Relaxed structures from a DFT study of Gd on Zn's site in ZnSe (F-43m)

They can include metastable forms and reference structures, such as a clean host or a free molecule. Learned potentials proposed many of the starting structures, and made any amorphous part.

A periodic cell (GdSe27Zn26, charge +1), relaxed in r2SCAN:
54
Lattice="-8.4998 0 8.4998 0 8.4998 8.4998 -8.4998 8.4998 0" pbc="T T T"
Zn -2.873 2.887 0.042
Zn -5.596 5.609 0.032
Zn -5.664 2.851 2.834
Zn -2.842 5.678 2.84
Zn -2.899 0.059 2.899
Zn -0.043 2.891 2.874
Zn -8.471 5.607 2.906
Zn -5.623 8.49 2.876
Se -4.249 4.252 4.252
Se -7.084 7.088 4.254
Se -9.913 9.919 4.263
Zn -5.6 0.061 5.598
Zn -8.461 2.881 5.631
Zn -0.034 5.612 5.596
Zn -2.874 8.488 5.626
Zn -2.832 2.851 5.664
Zn -11.324 5.68 5.673
Zn -5.66 5.676 5.657
Zn -8.5 8.505 5.678
Zn -5.676 11.33 5.676
Se -7.082 4.27 7.079
Se -9.916 7.084 7.081
Se -4.257 7.088 7.083
Se -12.735 9.923 7.084
Se -7.083 9.916 7.085
Se -9.91 12.75 7.089
Zn -5.625 2.892 8.455
Zn -2.904 5.611 8.463
Zn -8.5 5.688 8.498
Zn -11.32 8.506 8.496
Zn -5.678 8.507 8.502
Zn -8.498 11.328 8.5
Gd -8.486 16.88 8.517
Se -9.919 4.274 9.919
Se -12.745 7.092 9.915
Se -7.082 7.084 9.917
Se -9.915 9.916 9.914
Se -4.263 9.921 9.918
Se -12.758 12.738 9.931
Se -7.087 12.75 9.915
Se -15.473 10.056 10.023
Se -10.102 15.417 10.1
Zn -5.675 5.682 11.323
Zn -8.499 8.506 11.319
Zn -11.325 11.329 11.322
Se -9.917 7.091 12.743
Se -7.085 9.922 12.736
Se -15.566 12.739 12.74
Se -12.748 9.936 12.752
Se -9.932 12.731 12.764
Se -12.748 15.571 12.75
Se -15.399 15.422 15.398
Se -10.015 10.035 15.492
Se -12.738 12.736 15.568

A periodic cell (GdSe27Zn26, charge -1), relaxed in r2SCAN with forces of up to 0.16 eV/Å left:
54
Lattice="-8.4998 0 8.4998 0 8.4998 8.4998 -8.4998 8.4998 0" pbc="T T T"
Zn -2.937 2.948 0.052
Zn -2.852 0.015 2.837
Zn -5.673 2.9 2.819
Zn -0.067 2.97 2.938
Zn -5.593 8.504 2.925
Se -4.242 4.298 4.24
Se -7.107 7.108 4.211
Se -9.933 9.942 4.252
Zn -5.526 0.004 5.522
Zn -5.659 5.775 5.642
Zn -2.913 8.508 5.612
Zn -2.822 2.894 5.663
Zn -8.498 8.53 5.66
Zn -7.9 2.228 6.288
Se -7.063 4.482 7.049
Se -12.671 9.887 6.997
Se -9.936 7.112 7.056
Se -4.233 7.11 7.092
Se -7.079 9.944 7.073
Se -9.915 12.797 7.091
Zn -6.212 2.324 7.988
Gd -8.388 0.161 8.449
Zn -14.127 5.658 8.505
Zn -8.481 5.769 8.47
Zn -5.67 8.531 8.493
Zn -11.298 8.556 8.484
Zn -8.503 11.361 8.497
Zn -11.461 14.09 8.554
Se -12.868 12.601 9.787
Se -9.911 4.307 9.903
Se -12.744 7.125 9.903
Se -7.066 7.114 9.931
Se -4.265 9.946 9.93
Se -9.924 9.968 9.921
Se -7.097 12.8 9.909
Se -10.017 15.47 9.986
Se -15.455 10.116 10.25
Zn -14.086 14.115 11.214
Zn -11.329 5.717 11.325
Zn -8.492 8.557 11.299
Zn -11.319 11.556 11.317
Zn -8.588 14.093 11.435
Se -9.908 7.126 12.744
Se -6.997 9.885 12.672
Se -12.713 9.987 12.727
Se -12.683 15.499 12.679
Se -15.557 12.808 12.755
Se -9.787 12.597 12.863
Zn -8.516 5.666 14.129
Zn -14.154 11.358 14.15
Zn -11.217 14.109 14.07
Se -15.4 15.476 15.399
Se -10.21 10.075 15.493
Se -12.747 12.8 15.551

A periodic cell (GdSe64Zn63, charge +1), relaxed in r2SCAN:
128
Lattice="-11.333 0 11.333 0 11.333 11.333 -11.333 11.333 0" pbc="T T T"
Zn -2.9 2.903 0.032
Zn -5.663 5.664 0.014
Zn -8.42 8.422 0.027
Zn -5.677 2.843 2.84
Zn -8.495 5.662 2.839
Zn -2.841 5.681 2.84
Zn -5.66 8.497 2.839
Zn -2.915 0.033 2.914
Zn -0.032 2.907 2.902
Zn -11.308 8.422 2.914
Zn -8.432 11.311 2.902
Se -4.25 4.251 4.249
Se -7.084 7.084 4.249
Se -9.917 9.915 4.256
Se -12.752 12.75 4.257
Zn -5.667 0.013 5.666
Zn -8.493 2.843 5.657
Zn -2.841 2.843 5.675
Zn -11.319 5.663 5.671
Zn -5.667 5.67 5.666
Zn -0.015 5.665 5.663
Zn -14.166 8.499 5.681
Zn -8.495 8.496 5.674
Zn -2.84 8.496 5.658
Zn -11.335 11.335 5.681
Zn -5.666 11.32 5.668
Zn -8.5 14.167 5.679
Se -7.084 4.251 7.083
Se -9.917 7.086 7.084
Se -4.25 7.084 7.083
Se -12.75 9.915 7.084
Se -7.086 9.916 7.085
Se -15.582 12.749 7.084
Se -9.917 12.749 7.085
Se -12.75 15.581 7.086
Zn -8.419 0.035 8.418
Zn -11.302 2.902 8.434
Zn -0.029 8.422 8.418
Zn -2.9 11.309 8.434
Zn -5.657 2.844 8.492
Zn -14.166 5.679 8.501
Zn -8.493 5.681 8.492
Zn -2.84 5.662 8.493
Zn -16.986 8.5 8.5
Zn -11.332 8.505 8.502
Zn -5.675 8.496 8.493
Zn -14.165 11.337 8.502
Zn -8.503 11.334 8.502
Zn -11.336 14.166 8.502
Zn -5.679 14.166 8.5
Zn -8.5 16.987 8.499
Se -9.915 4.26 9.914
Se -12.751 7.085 9.916
Se -7.084 7.086 9.917
Se -15.582 9.915 9.916
Se -9.917 9.917 9.917
Se -4.257 9.915 9.916
Se -12.749 12.749 9.917
Se -7.085 12.749 9.917
Se -18.408 12.751 9.914
Se -15.58 15.582 9.916
Se -9.917 15.581 9.917
Se -12.75 18.411 9.916
Zn -8.43 2.908 11.3
Zn -11.333 5.685 11.333
Zn -5.67 5.665 11.319
Zn -2.916 8.422 11.304
Zn -14.164 8.505 11.334
Zn -8.502 8.505 11.331
Zn -16.986 11.335 11.332
Zn -11.334 11.335 11.333
Zn -5.682 11.335 11.334
Zn -14.164 14.166 11.331
Zn -8.503 14.166 11.335
Zn -11.334 16.988 11.333
Gd -11.327 22.616 11.341
Se -15.583 7.086 12.749
Se -18.411 9.915 12.75
Se -12.749 9.917 12.749
Se -15.581 12.749 12.749
Se -9.917 12.749 12.749
Se -12.75 15.581 12.749
Se -12.752 4.261 12.752
Se -9.916 7.085 12.751
Se -7.085 9.915 12.751
Se -4.259 12.75 12.753
Se -18.393 15.604 12.763
Se -7.087 15.581 12.75
Se -15.613 18.384 12.764
Se -9.917 18.411 12.75
Se -21.111 12.896 12.887
Se -12.919 21.087 12.916
Zn -8.501 5.681 14.166
Zn -11.335 8.505 14.164
Zn -5.681 8.5 14.166
Zn -14.164 11.334 14.163
Zn -8.502 11.337 14.164
Zn -16.988 14.166 14.166
Zn -11.332 14.166 14.163
Zn -14.167 16.986 14.166
Se -12.749 7.086 15.582
Se -15.581 9.916 15.581
Se -9.916 9.915 15.582
Se -12.75 12.749 15.581
Se -7.085 12.749 15.582
Se -18.392 12.76 15.608
Se -21.236 15.604 15.606
Se -15.584 15.581 15.585
Se -9.917 15.581 15.58
Se -18.414 18.412 15.585
Se -12.764 18.383 15.614
Se -15.611 21.232 15.612
Zn -8.501 8.5 16.985
Zn -11.332 11.335 16.984
Zn -14.166 14.166 16.988
Zn -17 17 17
Se -12.75 9.915 18.409
Se -15.605 12.76 18.394
Se -9.914 12.75 18.408
Se -18.415 15.582 18.415
Se -12.762 15.601 18.396
Se -21.236 18.384 18.387
Se -15.585 18.411 18.415
Se -18.388 21.232 18.388
Se -12.881 12.886 21.12
Se -21.083 21.088 21.082
Se -15.604 15.601 21.237
Se -18.386 18.383 21.236

A periodic cell (GdSe27Zn26, charge +1), relaxed in HSE06:
54
Lattice="-8.4998 0 8.4998 0 8.4998 8.4998 -8.4998 8.4998 0" pbc="T T T"
Zn -2.873 2.887 0.042
Zn -5.596 5.609 0.032
Zn -5.664 2.851 2.834
Zn -2.842 5.678 2.84
Zn -2.899 0.059 2.899
Zn -0.043 2.891 2.874
Zn -8.471 5.607 2.906
Zn -5.623 8.49 2.876
Se -4.249 4.252 4.252
Se -7.084 7.088 4.254
Se -9.913 9.919 4.263
Zn -5.6 0.061 5.598
Zn -8.461 2.881 5.631
Zn -0.034 5.612 5.596
Zn -2.874 8.488 5.626
Zn -2.832 2.851 5.664
Zn -11.324 5.68 5.673
Zn -5.66 5.676 5.657
Zn -8.5 8.505 5.678
Zn -5.676 11.33 5.676
Se -7.082 4.27 7.079
Se -9.916 7.084 7.081
Se -4.257 7.088 7.083
Se -12.735 9.923 7.084
Se -7.083 9.916 7.085
Se -9.91 12.75 7.089
Zn -5.625 2.892 8.455
Zn -2.904 5.611 8.463
Zn -8.5 5.688 8.498
Zn -11.32 8.506 8.496
Zn -5.678 8.507 8.502
Zn -8.498 11.328 8.5
Gd -8.486 16.88 8.517
Se -9.919 4.274 9.919
Se -12.745 7.092 9.915
Se -7.082 7.084 9.917
Se -9.915 9.916 9.914
Se -4.263 9.921 9.918
Se -12.758 12.738 9.931
Se -7.087 12.75 9.915
Se -15.473 10.056 10.023
Se -10.102 15.417 10.1
Zn -5.675 5.682 11.323
Zn -8.499 8.506 11.319
Zn -11.325 11.329 11.322
Se -9.917 7.091 12.743
Se -7.085 9.922 12.736
Se -15.566 12.739 12.74
Se -12.748 9.936 12.752
Se -9.932 12.731 12.764
Se -12.748 15.571 12.75
Se -15.399 15.422 15.398
Se -10.015 10.035 15.492
Se -12.738 12.736 15.568

A periodic cell (GdSe27Zn26, net moment 1 μB), relaxed in HSE06 with forces of up to 0.21 eV/Å left:
54
Lattice="-8.4998 0 8.4998 0 8.4998 8.4998 -8.4998 8.4998 0" pbc="T T T"
Zn -2.864 2.878 0.048
Zn -5.585 5.602 0.027
Zn -5.668 2.851 2.834
Zn -2.893 0.059 2.891
Zn -0.05 2.885 2.866
Zn -8.474 5.6 2.916
Zn -5.621 8.492 2.878
Se -4.248 4.255 4.249
Se -7.085 7.092 4.248
Se -9.914 9.919 4.261
Zn -5.609 0.06 5.606
Zn -8.454 2.873 5.639
Zn -0.031 5.607 5.585
Zn -2.871 8.488 5.629
Zn -2.832 2.851 5.665
Zn -11.321 5.68 5.678
Zn -5.662 5.681 5.658
Zn -8.5 8.507 5.677
Zn -5.676 11.33 5.676
Se -7.08 4.271 7.078
Se -9.914 7.088 7.085
Se -4.254 7.091 7.083
Se -12.737 9.92 7.082
Se -7.086 9.917 7.087
Se -9.909 12.761 7.087
Zn -5.631 2.885 8.448
Zn -2.914 5.605 8.465
Zn -8.5 5.685 8.499
Zn -11.323 8.507 8.498
Zn -5.677 8.507 8.501
Zn -8.499 11.335 8.5
Gd -8.488 16.93 8.512
Se -9.921 4.272 9.92
Se -12.75 7.092 9.915
Se -7.085 7.088 9.914
Se -9.912 9.917 9.912
Se -4.263 9.921 9.918
Se -12.769 12.729 9.931
Se -7.087 12.763 9.912
Se -15.472 10.054 10.024
Se -10.091 15.412 10.087
Zn -11.34 5.683 11.338
Zn -5.679 5.682 11.32
Zn -8.5 8.507 11.321
Zn -11.325 11.329 11.323
Se -9.915 7.092 12.747
Se -7.083 9.918 12.738
Se -15.568 12.729 12.731
Se -12.745 9.933 12.755
Se -9.933 12.722 12.776
Se -12.749 15.575 12.751
Se -15.411 15.416 15.412
Se -10.012 10.032 15.493
Se -12.725 12.724 15.568

A periodic cell (GdSe27Zn26, charge -1), relaxed in HSE06 with forces of up to 0.17 eV/Å left:
54
Lattice="-8.4998 0 8.4998 0 8.4998 8.4998 -8.4998 8.4998 0" pbc="T T T"
Zn -2.93 2.947 0.058
Zn -5.669 2.908 2.817
Zn -0.073 2.966 2.934
Zn -5.596 8.503 2.926
Se -4.242 4.311 4.238
Se -7.109 7.11 4.212
Se -9.938 9.94 4.252
Zn -5.522 0.007 5.518
Zn -5.659 5.775 5.64
Zn -2.912 8.507 5.615
Zn -2.82 2.902 5.657
Zn -8.498 8.525 5.659
Zn -7.915 2.24 6.274
Se -7.064 4.479 7.049
Se -12.661 9.894 7.001
Se -9.934 7.112 7.057
Se -4.235 7.111 7.093
Se -7.081 9.942 7.072
Se -9.913 12.797 7.091
Zn -6.204 2.33 7.995
Gd -8.382 0.183 8.454
Zn -2.962 5.587 8.55
Zn -14.126 5.659 8.509
Zn -8.484 5.764 8.475
Zn -5.672 8.527 8.492
Zn -11.295 8.553 8.488
Zn -8.503 11.357 8.496
Se -12.87 12.592 9.777
Se -9.915 4.316 9.908
Se -12.746 7.132 9.903
Se -7.068 7.113 9.931
Se -4.266 9.945 9.931
Se -9.926 9.97 9.924
Se -7.098 12.8 9.907
Se -10.016 15.461 9.989
Se -15.46 10.106 10.246
Zn -14.09 14.106 11.207
Zn -11.33 5.724 11.323
Zn -2.85 8.513 11.333
Zn -8.498 8.554 11.297
Zn -11.317 11.554 11.317
Zn -8.583 14.086 11.44
Se -9.911 7.132 12.744
Se -7.004 9.893 12.66
Se -12.71 9.987 12.724
Se -12.679 15.489 12.676
Se -15.56 12.81 12.756
Se -9.776 12.585 12.869
Zn -8.52 5.67 14.129
Zn -11.207 14.1 14.073
Zn -14.155 11.353 14.15
Se -15.404 15.484 15.405
Se -10.204 10.061 15.503
Se -12.748 12.802 15.552

A periodic cell (GdSe27Zn26, charge +1), relaxed in DD-RSH-CAM with forces of up to 0.15 eV/Å left:
54
Lattice="-8.4998 0 8.4998 0 8.4998 8.4998 -8.4998 8.4998 0" pbc="T T T"
Zn -2.869 2.883 0.039
Zn -5.588 5.605 0.024
Zn -5.67 2.853 2.832
Zn -2.9 0.057 2.899
Zn -0.041 2.892 2.872
Zn -8.476 5.601 2.913
Zn -5.617 8.494 2.881
Se -4.248 4.254 4.25
Se -7.085 7.093 4.245
Se -9.912 9.923 4.256
Zn -5.601 0.057 5.599
Zn -8.463 2.88 5.633
Zn -0.028 5.608 5.587
Zn -2.876 8.491 5.624
Zn -2.829 2.852 5.668
Zn -11.322 5.681 5.677
Zn -5.662 5.681 5.657
Zn -8.502 8.508 5.675
Zn -5.678 11.327 5.678
Se -7.081 4.268 7.079
Se -9.913 7.089 7.086
Se -4.25 7.092 7.083
Se -12.741 9.923 7.083
Se -7.088 9.914 7.089
Se -9.907 12.764 7.089
Zn -5.626 2.891 8.456
Zn -2.912 5.605 8.469
Zn -8.5 5.685 8.499
Zn -11.325 8.508 8.496
Zn -5.676 8.508 8.502
Zn -8.5 11.332 8.499
Gd -8.485 16.889 8.515
Se -9.921 4.269 9.92
Se -12.753 7.093 9.914
Se -7.085 7.089 9.914
Se -9.91 9.913 9.91
Se -4.258 9.924 9.916
Se -12.764 12.732 9.936
Se -7.089 12.765 9.909
Se -15.478 10.042 10.019
Se -10.094 15.421 10.09
Zn -11.34 5.683 11.339
Zn -5.678 5.682 11.322
Zn -8.498 8.507 11.323
Zn -11.323 11.325 11.321
Se -7.085 9.922 12.742
Se -15.562 12.733 12.736
Se -9.915 7.094 12.751
Se -12.746 9.938 12.754
Se -9.938 12.727 12.77
Se -12.749 15.566 12.751
Se -15.409 15.424 15.407
Se -10.005 10.02 15.498
Se -12.731 12.729 15.564

A periodic cell (GdSe27Zn26, charge -1), relaxed in DD-RSH-CAM with forces of up to 0.14 eV/Å left:
54
Lattice="-8.4998 0 8.4998 0 8.4998 8.4998 -8.4998 8.4998 0" pbc="T T T"
Zn -2.94 2.955 0.065
Zn -5.668 2.913 2.81
Zn -0.082 2.973 2.948
Zn -5.591 8.503 2.929
Se -4.24 4.314 4.234
Se -7.114 7.112 4.207
Se -9.943 9.935 4.248
Zn -5.524 0.009 5.522
Zn -5.652 5.779 5.631
Zn -2.912 8.505 5.614
Zn -2.812 2.908 5.654
Zn -8.501 8.522 5.659
Zn -7.942 2.276 6.247
Se -7.061 4.487 7.045
Se -12.653 9.902 6.989
Se -9.936 7.113 7.059
Se -4.235 7.113 7.097
Se -7.082 9.94 7.071
Se -9.906 12.803 7.087
Zn -6.179 2.359 8.014
Gd -8.383 0.178 8.46
Zn -14.126 5.665 8.503
Zn -8.487 5.761 8.479
Zn -5.674 8.524 8.494
Zn -11.301 8.556 8.483
Zn -8.499 11.356 8.492
Zn -11.468 14.071 8.545
Se -12.887 12.566 9.765
Se -9.915 4.319 9.907
Se -12.747 7.137 9.898
Se -7.069 7.113 9.932
Se -4.266 9.942 9.934
Se -9.921 9.964 9.916
Se -7.095 12.807 9.899
Se -10.017 15.44 9.989
Se -15.455 10.125 10.271
Zn -14.097 14.094 11.201
Zn -11.329 5.73 11.321
Zn -2.852 8.5 11.332
Zn -8.493 8.556 11.302
Zn -11.312 11.536 11.315
Zn -8.579 14.068 11.449
Se -9.907 7.136 12.742
Se -6.995 9.899 12.655
Se -12.711 9.993 12.729
Se -12.679 15.471 12.676
Se -15.556 12.815 12.761
Se -9.762 12.555 12.89
Zn -8.517 5.677 14.13
Zn -11.2 14.087 14.082
Zn -14.159 11.352 14.154
Se -15.406 15.491 15.405
Se -10.221 10.069 15.507
Se -12.752 12.804 15.548

A periodic cell (GdSe27Zn26, net moment 1 μB), relaxed in DD-RSH-CAM:
54
Lattice="-8.4998 0 8.4998 0 8.4998 8.4998 -8.4998 8.4998 0" pbc="T T T"
Zn -2.921 2.889 0.07
Zn -0.051 2.887 2.922
Zn -2.828 5.672 2.855
Zn -5.598 8.456 2.889
Se -7.095 7.07 4.224
Se -9.933 9.866 4.225
Se -4.252 4.231 4.251
Zn -8.452 2.888 5.578
Zn -5.675 5.673 5.645
Zn -2.894 8.454 5.619
Zn -11.354 11.271 5.635
Zn -8.501 8.498 5.658
Zn -5.668 11.337 5.675
Zn -8.519 14.125 5.699
Se -7.084 4.253 7.077
Se -9.913 7.072 7.078
Se -4.257 7.063 7.081
Se -12.757 9.868 7.068
Se -7.08 9.896 7.074
Se -9.934 12.674 7.063
Zn -5.572 2.896 8.431
Gd -8.486 0.427 8.507
Zn -8.5 5.679 8.5
Zn -11.326 8.494 8.498
Zn -5.676 8.494 8.499
Zn -8.5 11.307 8.499
Zn -11.329 14.117 8.454
Zn -5.668 14.114 8.543
Se -9.915 4.255 9.926
Se -12.743 7.064 9.919
Se -7.085 7.072 9.923
Se -9.919 9.896 9.926
Se -4.246 9.87 9.933
Se -7.068 12.678 9.937
Se -12.718 12.777 9.915
Se -9.936 15.494 9.895
Se -15.308 10.201 10.178
Zn -8.501 8.496 11.34
Zn -11.328 11.337 11.326
Zn -8.485 14.134 11.295
Zn -14.171 14.16 11.333
Zn -11.315 16.923 11.298
Zn -5.651 11.273 11.364
Se -9.915 12.778 12.711
Se -9.905 7.066 12.775
Se -12.744 9.932 12.754
Se -7.068 9.866 12.775
Se -15.58 12.775 12.789
Se -12.748 15.563 12.751
Zn -11.328 14.159 14.166
Zn -14.187 16.919 14.198
Se -10.175 10.188 15.336
Se -12.774 12.774 15.587
Se -15.567 15.485 15.596

A periodic cell (GdSe27Zn26, net moment 1 μB), relaxed in HSE06 with forces of up to 0.12 eV/Å left:
54
Lattice="-8.4998 0 8.4998 0 8.4998 8.4998 -8.4998 8.4998 0" pbc="T T T"
Zn -2.918 2.884 0.068
Zn -0.056 2.882 2.919
Zn -2.837 5.668 2.854
Zn -5.596 8.458 2.895
Se -7.089 7.065 4.228
Se -9.932 9.869 4.236
Se -4.25 4.221 4.25
Zn -8.445 2.885 5.58
Zn -5.667 5.668 5.644
Zn -2.895 8.455 5.612
Zn -11.345 11.278 5.647
Zn -8.501 8.492 5.66
Zn -5.671 11.339 5.676
Zn -8.515 14.124 5.69
Se -7.078 4.255 7.074
Se -9.914 7.07 7.081
Se -4.251 7.059 7.08
Se -12.751 9.87 7.069
Se -7.081 9.893 7.076
Se -9.927 12.689 7.071
Zn -5.577 2.888 8.432
Gd -8.479 0.433 8.513
Zn -8.5 5.674 8.5
Zn -11.329 8.489 8.5
Zn -5.673 8.489 8.498
Zn -8.5 11.309 8.499
Zn -11.329 14.119 8.465
Zn -5.67 14.119 8.529
Se -9.92 4.255 9.929
Se -12.75 7.061 9.92
Se -7.084 7.069 9.921
Se -9.918 9.892 9.923
Se -4.253 9.873 9.932
Se -7.074 12.694 9.928
Se -12.728 12.768 9.914
Se -9.929 15.49 9.9
Se -15.302 10.204 10.187
Zn -8.502 8.49 11.339
Zn -11.327 11.339 11.323
Zn -8.489 14.129 11.306
Zn -14.167 14.163 11.335
Zn -11.311 16.932 11.296
Zn -5.66 11.282 11.352
Se -9.917 12.768 12.726
Se -12.749 15.578 12.75
Se -9.91 7.061 12.77
Se -12.743 9.935 12.755
Se -7.068 9.868 12.762
Se -15.582 12.766 12.776
Zn -11.334 14.164 14.165
Zn -14.193 16.929 14.199
Se -10.18 10.193 15.325
Se -12.765 12.764 15.587
Se -15.575 15.486 15.594
